Calculations on Ga3NPAs (space group P3m1) with HSE03 yield a computed bandgap energy of 0.0 eV.
Calculations on CaSO4 (space group F-43m) (-1% uniaxial strain along [111]) with RPBE (remark: doubtful) yield an orientationally averaged effective hole mass (harmonic average) of 4.236 mₑ.
Calculations on Na6CdCl8 (space group Fm-3m) with DFT-HSE06 yield a computed bandgap energy of 5.7 eV.
With DFT-PBEsol, we obtain for CaLa2HfZn4 (space group R-3m) a computed bandgap energy of 0.0 eV.
Calculations on Al2SnO5 (space group Cmcm) with MACE-MPA-0 (machine-learned potential) yield a shear modulus (VRH average) of 78.93 GPa, a Hill Young's modulus EH of 205.6 GPa, a Poisson's ratio (Voigt–Reuss–Hill average) of 0.302, a longitudinal sound velocity vl (polycrystalline) of 7.744 km/s, a speed of sound (shear waves, polycrystal) of 4.121 km/s and a Debye temperature (elastic) of 611.2 K.
Calculations on ordered MoS1.5Te0.5 (space group P3m1) with rVV10 yield an E_f of -0.7 eV/atom.
Calculations on zirconia (space group P4_2/nmc) with HSEsol yield a computed Eg^dir of 5.760 eV. As measured, ZrO2 (tetragonal, P42/nmc) has a smallest direct gap of 5.87 eV (film, nanostructure, 5 nm layers in Al2O3 nanolaminate, Al2O3 absorption subtracted, optical transmission and reflection).
With GW (G0W0 from PBE), we obtain for cubic LaAlO3 (space group Pm-3m) (+1.2% biaxial strain in the (111) plane) a computed Eg^dir of 4.843 eV. As measured, unstrained LaAlO3 (R-3c) has a band gap of 5.6 eV (single crystal, optical measurement).
Calculations on lonsdaleite germanium (biaxially strained by +3.6% in the (10-10) plane, cell otherwise fixed) with DFT-r2SCAN yield a lowest optical phonon frequency at Γ (imaginary shown as negative) of 62.86 cm^-1.
With DFT-PBEsol, we obtain for RuVO4 (space group Cmmm) an E_f of -1.8 eV/atom.
Calculations on In3NAs2 (space group I-4m2) with CHGNet 0.3.0+D3(BJ) (machine-learned potential) (remark: doubtful: it relaxed to a cell whose proportions differ from the given one's by over 8%; without LO-TO splitting) yield a highest phonon wavenumber at q = 0 (without LO–TO splitting) of 335 cm^-1.
With DFT-PBE, we obtain for NiCu2 (space group Fm-3m) an E_f of 0.4 eV/atom.
With rVV10, we obtain for ordered Sn1.5Si0.5C (space group P3m1) an E_f of 0.4 eV/atom.
Calculations on PdCd3 (space group Pm-3m) (+3% [001] uniaxial strain) with vdW-DF2 yield a lowest optical phonon frequency at Γ (imaginary shown as negative) of 47.72 cm^-1.
With TPSS, we obtain for Sr2ZrTiO6 (space group Amm2) (remark: doubtful) an electron effective mass of 0.62 mₑ.
Calculations on ordered GaSe0.5S0.5 (space group P3m1) (P3m1 ordering, 33% unlike pairs) with PBE+D3(BJ) yield a total energy with respect to the P-6m2 configuration with 33% unlike-atom pairs of -0.566 meV atom⁻¹.
Calculations on As4P3Cl3 (space group Pc) ((001) plane strained biaxially by +1.5%) with HSE06@PBE yield a computed bandgap energy of 1.2 eV.
Calculations on baddeleyite-type TaNO (+1.5% [100] uniaxial strain) with DFT (LDA) (remark: doubtful) yield an orientationally averaged effective hole mass (harmonic average) of 1.163 mₑ.
Calculations on a two-dimensional (2D) nanosheet of Sb2SeTe2 (+4.8% equibiaxial in-plane strain) with WC yield a lowest optical phonon frequency at Γ (imaginary shown as negative) of 46.07 cm^-1.
Calculations on HfZrS4 (space group P-3m1) (-2.4% biaxial strain in the (0001) plane) with PBE+D3(BJ) yield a V/N of 21 Å^3/atom.
Calculations on hcp Zn (space group P63/mmc) with DFT-PBE yield a mean density of states in a window of roughly ±0.2 eV centred on EF of 0.235 states/eV per atom, a direction-averaged ωp of 9.030 eV, an in-plane Drude plasma frequency of 8.253 eV, a c-axis Drude plasma frequency of 10.41 eV, a ρ × λ (directional average) of 9.100 10⁻¹⁶ Ω m² and a ρ0λ within the basal plane of 10.34 10⁻¹⁶ Ω m². In the lab, it shows a plasma energy of 10 eV and a plasma energy of 10.01 eV.
Calculations on ordered Ca0.5Sr0.5TiO3 (space group P4mm) with WC yield a V/N of 12 Å^3/atom.
Calculations on ordered CuGa0.5Al0.5O2 (space group P-3m1) ((0001) plane strained biaxially by +3%) with PBEsol+D3 yield a computed bandgap energy of 1.3 eV. Experiment gives unstrained CuGa0.5Al0.5O2 (alloy, R-3m) a band gap of 2.84 eV (optical absorption).
Calculations on Cu2ZnSnSSe3 (space group Cm) ((001) plane strained biaxially by +3%) with DFT-r2SCAN yield a total energy per atom referenced to zero strain of 8.825 meV atom⁻¹ and an average in-plane stress (tensile positive) of 2.101 GPa.
With DFT-PBEsol, we obtain for AsCuS2 (space group P3m1) a lowest optical phonon frequency at Γ (imaginary shown as negative) of 33.18 cm^-1.
Calculations on a two-dimensional (2D) nanosheet of CdPbO2 with PBE+D3 (remark: doubtful) yield an ionisation energy of 4.0 eV.
With DFT-PBEsol, we obtain for ordered PbZr0.5Ti0.5O3 (space group I4mm) ((100) plane strained biaxially by +2%) a lattice parameter c of 8.463 Å, a ρ of 7.881 g/cm^3, an avg. NN distance rNN of 2.049 Å, a distance from titanium to the closest atom in its first coordination shell of 1.812 Å, a longest Ti bond length in the first coordination shell of 2.274 Å and a strain perpendicular to the (100) plane of -1.354 %.
Calculations on PbB2SnO6 (space group R-3) with DFT-r2SCAN yield a V/N of 12 Å^3/atom.
With DFT-PBE, we obtain for LaY2NbO7 (space group Cmcm) an E_f of -3.4 eV/atom.
With DFT-HSE06, we obtain for manganese telluride (space group Fm-3m) (remark: not the ground state) a magnetic moment per atom of 2.5 Bohr magnetons per atom.
Calculations on V8NiAg2Cu (space group P4/mmm) with DFT-PBE yield a V/N of 14 Å^3/atom.
With DFT-PBEsol, we obtain for BaSb2 (space group P2_1/m) ((001) plane strained biaxially by +1.5%) a computed bandgap energy of 0.0 eV.